Calculated properties

Compound; Space group; Case; Functional; Remark; Result; measured
InAlGa2Sb4; Pmm2; Cd substituting for Al, 1 in 4; DFT-PBE; doubtful; substitution energy 0.5 eV; -
Hf4PtS8Se2; Cm; -; HSE06@PBE; -; calculated smallest direct gap 1.657 eV; -
ordered BaZr0.5Ti0.5O3; Fm-3m; -; PET-MAD-S 1.6 (machine-learned potential); -; volume 14 Å³ per atom; -
YTaBr8; P2; -; PBE+D3(BJ); -; volume 33 Å³ per atom; -
CoCuSn (11-20); P6_3/mmc; 6.4 Å thick layer; SevenNet-0 (machine-learned potential); -; surface energy 0.7 J/m²; -
Al2InF9; P-3m1; -; DFT-PBEsol; -; "shear modulus (Hill average) 55.09 GPa; Young's modulus (Hill average) 142.5 GPa; highest zone-centre vibration of the computed cell 730.7 cm⁻¹; Poisson's ratio (Hill average) 0.293; longitudinal speed of sound in a polycrystal 7.380 km/s; transverse speed of sound in a polycrystal 3.990 km/s"; -
V2MnFe; P4/mmm; (110) surface, 6.0 Å film; BLYP; doubtful: it includes the strain energy of another functional's geometry; surface energy 2.2 J/m²; -
ZrSnS3Se; P3m1; neutral S interstitial, 24-atom cell, from the pure elements; PBE+D3(BJ); -; formation energy 0.9 eV; -
ordered Sn0.5Si0.5C; P6_3mc; neutral interstitial Cu atom (Cu_i), 32-atom cell, chemical potentials of the pure elements; PBEsol+D3; doubtful: it includes the strain energy of another functional's geometry; formation energy 4.0 eV; -
L21 LuCu2In; -; Ag at the Cu position (Ag_Cu), 25% Ag doping; LAK; -; density of states within about 0.4 eV of the Fermi level 0.315 states/eV per atom; -
NaO3I; P2_13; -; DFT (r2SCAN); doubtful; mean electron effective mass 1.88 electron masses; -
zinc-blende GaSb; F-43m; -; DFT (LDA); doubtful: the gap is so narrow that the bands may be crossed or inverted; calculated band gap 0.1 eV; band gap 0.72 eV (zinc blende, 300 K, optical absorption)
AlGaAs2; P-4m2; (100) surface, 14.3 Å film; DFT-PBE; -; surface energy 0.6 J/m²; -
SnGe5N8; R-3m; Ga substituting for Ge (4-fold site), 20% Ga; WC; -; "calculated widest gap near the Fermi level 0.931 eV; calculated gap between filled and empty levels 0.000 eV"; -
ordered Sn0.5Ge0.25Si0.25O2; Cmm2; neutral O vacancy (V_O) (site 3 of 4), supercell of 24 atoms; PBE+D3(BJ); -; "calculated widest gap near the Fermi level 2.013 eV; calculated gap between filled and empty levels 2.013 eV"; -
AlGa3O6; Cm; -; DFT-PBE; -; "density 5.204 g/cm³; mean distance to the nearest neighbour 1.878 Å; lattice constant a 12.31 Å; lattice constant b 3.040 Å; lattice constant c 5.838 Å; β of the conventional cell 104.0 °"; -
zinc(II) sulfide; I-4m2; neutral Zn vacancy (V_Zn), -1.2% biaxial strain in the (001) plane, 32-atom supercell; DFT-PBE; doubtful: the moment doesn't fit the electron count, so bands are partly filled on this k-mesh; "net spin moment of the cell 0.889 μB; largest spin moment on one atom 0.093 μB"; -
Nb3Cd; Pm-3n; -; DFT-PBEsol; -; formation energy 0.2 eV per atom; -
CsCl-type CaTl; Pm-3m; neutral Tl vacancy (V_Tl), supercell of 32 atoms; DFT (r2SCAN); -; "mean outward shift of the defect site's first shell of neighbours -0.037 Å; largest shift of a host atom 0.037 Å"; -
PtAu3 (010); C2/m; 8.5 Å thick layer; RPBE; -; work function 4.7 eV; -
Sc2FeCoO6; R3; -; PBEsol+U; -; largest spin moment on one atom 4.252 μB; -
cadmium(II) chloride; R-3m; isolated sheet, 1 layer thick; DFT (LDA); -; electron affinity 4.6 eV; -
B20 cobalt monogermanide (001); P2_13; 6.9 Å thick layer; DFT-PBEsol; -; work function 4.6 eV; -
trichromium dicarbide; Pnma; P at the C position (P_C) (7-fold site), 12.5% P doping; DFT-PBEsol; -; density of states within about 0.4 eV of the Fermi level 0.781 states/eV per atom; -